DFT results

Q: What does WC give for MgSe<sub>2</sub>Zn [#115] (at 1 GPa)?
A: The calculated smallest valence-to-conduction band gap at the same k-point is 1.784 eV.

Q: What does DFT-r2SCAN give for K2Li2SnSe4 [C2/m]?
A: The calculated smallest valence-to-conduction band gap at the same k-point is 0.690 eV.

Task: estimate the r2SCAN+D3(BJ) result for Rb2CaMgF6 [Fm-3m].
Answer: calculated smallest valence-to-conduction band gap at the same k-point 8.042 eV

Q: What does DD-RSH-CAM give for Ca2AuO2Br [R-3m] (-3% biaxial strain in the (0001) plane)?
A: The calculated smallest valence-to-conduction band gap at the same k-point is 4.917 eV.

Task: estimate the DFT-HSE06 result for AgAlTe<sub>2</sub> [#115] (on the lattice of AgGaTe2).
Answer: calculated smallest valence-to-conduction band gap at the same k-point 1.419 eV
Measurements on unstrained AgAlTe2 (chalcopyrite, I-42d) find a band gap of 2.27 eV (300 K).

Task: estimate the B1WC result for LiAgTe [Cmme].
Answer: calculated smallest valence-to-conduction band gap at the same k-point 3.205 eV

Task: estimate the DFT-HSE06 result for MgMoSe4 [C2/c] (+3% biaxial strain in the (010) plane).
Answer: calculated smallest valence-to-conduction band gap at the same k-point 0.759 eV

Task: estimate the DFT-HSE06 result for HgPbSSe [#186].
Answer: calculated smallest valence-to-conduction band gap at the same k-point 1.293 eV

Q: What does DFT-HSE06 give for GaN [R3m] (+1.6% biaxial strain in the (0001) plane, other dimensions held)?
A: The calculated smallest valence-to-conduction band gap at the same k-point is 2.795 eV.
Measurements on unstrained GaN (P63mc) find a band gap of 3.34 eV.

Q: What does DFT-HSE06 give for Li2O [P42/mnm] (+1% biaxial strain in the (001) plane)?
A: The calculated smallest valence-to-conduction band gap at the same k-point is 5.036 eV.

Task: estimate the BEEF-vdW result for As<sub>2</sub>CsK<sub>2</sub>Rb<sub>3</sub> [#156] (at 3 GPa).
Answer: calculated smallest valence-to-conduction band gap at the same k-point 0.357 eV

Q: What does DFT-HSE06 give for AgAlHg<sub>2</sub>Te<sub>4</sub> [#121]?
A: The calculated smallest valence-to-conduction band gap at the same k-point is 0.913 eV.

Task: estimate the DD-r2SCANH result for NaCaInF6 [P3].
Answer: calculated smallest valence-to-conduction band gap at the same k-point 10.16 eV

Task: estimate the DFT (LDA) result for BGa<sub>3</sub>N<sub>2</sub>P<sub>2</sub> [#115].
Answer: calculated smallest valence-to-conduction band gap at the same k-point 0.299 eV

Task: estimate the DFT-HSE06 result for LiPtSiY [#216].
Answer: calculated smallest valence-to-conduction band gap at the same k-point 1.783 eV

Task: estimate the TASK result for K2SrMgP2 [P-4m2].
Answer: calculated smallest valence-to-conduction band gap at the same k-point 3.188 eV

Q: What does DFT-PBEsol give for Al<sub>2</sub>GaN<sub>3</sub> [#164] (at 8 GPa)?
A: The calculated smallest valence-to-conduction band gap at the same k-point is 4.228 eV.
As measured, Al2GaN3 (alloy, P63mc) has a band gap of 4.87 eV (film, optical transmittance and reflectance).

Task: estimate the HSE06+D3(BJ) result for trigonal Se (+4.5% biaxial strain in the (0001) plane).
Answer: calculated smallest valence-to-conduction band gap at the same k-point 2.238 eV
In the lab, unstrained Se (P3221) shows a smallest direct gap of 1.95 eV (at an unstated temperature).

Task: estimate the HSEsol result for Al<sub>2</sub>As<sub>3</sub>B [#156] (+0.5% uniaxial strain along [0001]).
Answer: calculated smallest valence-to-conduction band gap at the same k-point 1.181 eV

Q: What does DFT-HSE06 give for MoO<sub>4</sub>Sn [#198]?
A: The calculated smallest valence-to-conduction band gap at the same k-point is 4.303 eV and the directionally averaged hole effective mass (harmonic mean) is 3.927 mₑ.

Task: estimate the r2SCAN0 result for CdCuInS<sub>3</sub> [#8].
Answer: calculated smallest valence-to-conduction band gap at the same k-point 1.987 eV

Task: estimate the HSE12s result for AlSe [#160].
Answer: calculated smallest valence-to-conduction band gap at the same k-point 3.036 eV

Task: estimate the DFT-HSE06 result for C<sub>2</sub>SiTi [#115] (at 15 GPa).
Answer: calculated smallest valence-to-conduction band gap at the same k-point 1.514 eV

Task: estimate the DD-r2SCANH result for Br<sub>2</sub>CsRb [#123].
Answer: calculated smallest valence-to-conduction band gap at the same k-point 7.136 eV

Q: What does DD-RSH-CAM give for Li<sub>2</sub>N<sub>2</sub>Ti [#164] (on the lattice of Li2HfN2)?
A: The calculated smallest valence-to-conduction band gap at the same k-point is 2.618 eV.

Q: What does DFT-HSE06 give for MgO<sub>3</sub>Zn<sub>2</sub> [#186]?
A: The calculated smallest valence-to-conduction band gap at the same k-point is 3.139 eV.
Experimentally, MgO3Zn2 (alloy, P63mc) has a band gap of 3.99 eV (film, optical transmission).

Q: What does DFT-HSE06 give for BeCdTe<sub>4</sub>Zn<sub>2</sub> [#111]?
A: The calculated smallest valence-to-conduction band gap at the same k-point is 2.276 eV.

Q: What does B3PW91 give for Ge<sub>5</sub>N<sub>8</sub>Si [#166]?
A: The calculated smallest valence-to-conduction band gap at the same k-point is 3.848 eV.

Q: What does DFT-HSE06 give for Ca2CdWO6 [R3]?
A: The calculated smallest valence-to-conduction band gap at the same k-point is 4.810 eV, the isotropic shear modulus μ (Hill approximation) is 44.51 GPa, the isotropic Young's modulus in the Voigt–Reuss–Hill (VRH) scheme is 117.8 GPa, the single-crystal elastic constant C11 is 215.3 GPa, the single-crystal elastic constant C12 is 110.0 GPa and the single-crystal elastic constant C13 is 65.08 GPa.

Q: What does RS-DDH give for β-Be<sub>3</sub>N<sub>2</sub> (+2.4% biaxial strain in the (0001) plane)?
A: The calculated smallest valence-to-conduction band gap at the same k-point is 6.522 eV.
In the lab, Be3N2 (Ia-3) shows a band gap of 3.8 eV (film, ellipsometry).

Q: What does DD-r2SCANH give for AlB<sub>2</sub>N<sub>3</sub> [#44] (at 5 GPa)?
A: The calculated smallest valence-to-conduction band gap at the same k-point is 5.562 eV.

Q: What does DFT-PBEsol give for SSe<sub>3</sub>Zn<sub>4</sub> [#115]?
A: The calculated smallest valence-to-conduction band gap at the same k-point is 1.384 eV.